{"compound": "TiThBr8", "space_group": "#8", "method": "r2SCAN+rVV10 with independent particles and HSE06's gap", "ε∞ (IPA)": 4.06, "νd": 14.7, "spread in the absorption edge across light polarizations [eV]": 0.35, "photovoltaic efficiency limit for an absorber thickness of 500 nm [%]": 1.7, "α at λ = 589 nm [per μm]": 0.00}
{"compound": "K4B10O19H4", "space_group": "#15", "method": "HSE06, on the structure from r2SCAN, of the electrons alone, at long wavelengths", "HSE06 birefringence": 0.049, "n_HSE06": 1.514}
{"compound": "BeCuPd", "space_group": "#123", "method": "r2SCAN", "formation energy [eV atom⁻¹]": -0.32}
{"compound": "TlSe", "space_group": "#166", "method": "r2SCAN", "mass density [g/cm3]": 8.41, "energy relative to competing phases [meV atom⁻¹]": 41, "cohesive energy [eV atom⁻¹]": 2.64, "density of states at the Fermi energy [per eV per atom]": 0.18, "expt.": "TlSe (tetragonal, I4/mcm): density = 8.15 g/cm³"}
{"compound": "Li2CaSiO4", "space_group": "I-42m", "method": "HSE06", "calculated direct gap Eg^dir [eV]": 7.71}
{"compound": "Rb3Ta3O6(BO3)2", "space_group": "P-62m", "method": "r2SCAN", "dh [pC/N]": 0.0, "maximum shear-mode piezoelectric charge coefficient [pC/N]": 4.0, "max. thickness-shear k² [%]": 1.0}
{"compound": "ULi4O5", "space_group": "#87", "method": "r2SCAN+U, harmonic", "lowest optical phonon frequency at Γ from r2SCAN+U (negative if imaginary) [1/cm]": 179, "max. phonon frequency at q = 0 (r2SCAN+U, without NAC) [1/cm]": 719, "lowest phonon frequency at cell-doubling wave vectors (r2SCAN+U, negative if imaginary) [1/cm]": 78, "r2SCAN+U most negative phonon frequency (0 if no imaginary modes) [1/cm]": 0, "phonon ω_max (r2SCAN+U) [1/cm]": 770, "average phonon frequency (r2SCAN+U) [1/cm]": 336}
{"compound": "LaSbS3", "space_group": "#33", "method": "HSE06", "calculated VBM–CBM gap [eV]": 1.88}
{"compound": "rocksalt BaO", "method": "HSE06", "calculated VBM–CBM gap [eV]": 3.32, "expt.": "band gap = 4.2 eV (single crystal)"}
{"compound": "MnF3", "space_group": "#15", "system": "temperature: 300", "method": "r2SCAN+U", "4-phonon to total scattering rate ratio τ_4ph⁻¹/τ_tot⁻¹ for heat-carrying modes (phonon BTE, r2SCAN+U, 300 K) [%]": 11, "Λ50 (r2SCAN+U phonon BTE, 300 K) [nm]": 9.9}
{"compound": "BiCdO5I", "space_group": "#39", "method": "r2SCAN+D4", "net magnetic moment μ [μB/atom]": 0.00}
{"compound": "CaBaNH", "space_group": "#186", "method": "r2SCAN+rVV10", "V/N [Å3/atom]": 18.9}
{"compound": "Sb2O3", "space_group": "#62", "method": "r2SCAN", "electron band mass [m₀]": 0.97}
{"compound": "HB4O5F3", "space_group": "#7", "method": "r2SCAN", "net magnetic moment μ [μB/atom]": 0.00}
{"compound": "LaCl2", "space_group": "#139", "method": "r2SCAN", "net magnetic moment μ [μB/atom]": 0.00}
{"compound": "LiNiH", "space_group": "P4/mmm", "method": "r2SCAN", "remark": "the magnetic order is undecided", "net magnetic moment μ [μB/atom]": 0.03}
{"compound": "Mg2LuLa", "space_group": "#225", "method": "anisotropic Eliashberg theory in PBEsol", "anisotropic Eliashberg Tc [K]": 0.2}
{"compound": "M'-TaLuO4", "method": "HSE06", "calculated direct gap Eg^dir [eV]": 6.10, "calculated band gap in the presence of spin-orbit coupling [eV]": 5.72}
{"compound": "Zn3Te2I2", "space_group": "P-4m2", "method": "r2SCAN+D4", "electron DOS mass [m₀]": 0.20, "smallest splitting between the lowest and next conduction bands near the conduction band minimum [eV]": 0.80, "effective electron mass mn* in the direction of lowest mass [m₀]": 0.19, "electron effective mass in the heaviest direction [m₀]": 0.23, "vertical energy gap from the conduction band edge to the next band up [eV]": 0.92, "m*_DOS,h [m₀]": 2.04}
{"compound": "K2Li3InO4", "space_group": "P-1", "system": "temperature: 300", "method": "Boltzmann equation in r2SCAN", "mean κ_lat at T = 300 K obtained by solving the phonon Boltzmann equation with r2SCAN force constants [W m⁻¹ K⁻¹]": 1.62, "smallest principal value of the lattice thermal conductivity tensor at 300 K from the Boltzmann transport equation with r²SCAN [W m⁻¹ K⁻¹]": 1.18, "ratio of maximum to minimum directional lattice thermal conductivity at 300 K from the Boltzmann transport equation with the r2SCAN functional": 1.68, "mode-averaged phonon linewidth normalized by frequency at 300 K with the r2SCAN meta-GGA [%]": 5.2, "off-diagonal share of κ_lat at 300 K with the r2SCAN meta-GGA [%]": 27}
{"compound": "ZnLi2F4", "space_group": "#12", "method": "HSE06", "calculated direct gap Eg^dir [eV]": 7.57}
{"compound": "ZnCu2Pd3", "space_group": "#164", "method": "PBEsol", "net magnetic moment μ [μB/atom]": 0.00}
{"compound": "Rh2NaGe", "space_group": "#225", "method": "PBEsol", "mass density [g/cm3]": 9.02, "density of states at the Fermi energy [per eV per atom]": 0.33}
{"compound": "BiSBr", "space_group": "P4/nmm", "method": "r2SCAN+rVV10", "calculated VBM–CBM gap [eV]": 1.05, "expt.": "BiSBr (SbSI type, Pnma): band gap = 1.88 eV"}
{"compound": "chalcopyrite GaCuS2", "space_group": "#122", "method": "r2SCAN", "mass density [g/cm3]": 4.41, "energy relative to competing phases [meV atom⁻¹]": -68, "cohesive energy [eV atom⁻¹]": 3.87, "expt.": "density = 4.35 g/cm³ (gallite, calculated from X-ray cell)"}
{"compound": "NbOBr2", "space_group": "#5", "method": "HSE06", "calculated direct gap Eg^dir [eV]": 1.95}
{"compound": "2H-AlCuO2", "method": "HSE06", "net magnetic moment μ [μB/atom]": 0.00}
{"compound": "AuCs3Te2", "space_group": "#167", "method": "r2SCAN", "net magnetic moment μ [μB/atom]": 0.00}
{"compound": "α-TeO2", "space_group": "P41212", "method": "r2SCAN", "ε_elec from r2SCAN": 5.18, "expt.": "electronic permittivity = 5.38 (alpha, tetragonal paratellurite, single crystal, along c, 300 K, FT-IR reflectance)"}
{"compound": "AuRb2", "space_group": "#225", "method": "r2SCAN, for the best-conducting or the mean polarisation", "first plasmon energy Ep (best-conducting or mean polarisation) [eV]": 2.53}
{"compound": "Nb3Pb2RbO10", "space_group": "#7", "method": "r2SCAN", "electron DOS mass [m₀]": 1.41, "effective electron mass mn* in the direction of lowest mass [m₀]": 0.42, "vertical energy gap from the conduction band edge to the next band up [eV]": 0.02, "m*_DOS,h [m₀]": 2.00, "hole effective mass in the lightest direction [m₀]": 0.57, "splitting between the top two valence bands at the VBM [eV]": 0.00}
{"compound": "Ga2NaGe2", "space_group": "#139", "method": "PBE", "V/N [Å3/atom]": 21.9}